When PbIn₂S₄ (Cmcm) is calculated with DFT-r2SCAN, the bulk modulus B0 is 69 GPa. We ran DFT-r2SCAN on YMn₂Co₃ (P6/mmm) and found that its bulk modulus B0 is 121 GPa. We ran DFT-r2SCAN on Bi₄O₇ (P1̄) and found that its bulk modulus B0 is 80 GPa. In the lab, it shows a bulk modulus of 101 GPa (synchrotron powder XRD in a diamond anvil cell). When lepidocrocite (iron oxyhydroxide) (Cmc2₁) is calculated with r²SCAN+U+rVV10, the bulk modulus B0 is 101 GPa. In the lab, FeO(OH) (goethite, Pnma) shows a bulk modulus of 140.3 GPa (298 K, fitted with K' = 4.6, diamond anvil cell XRD).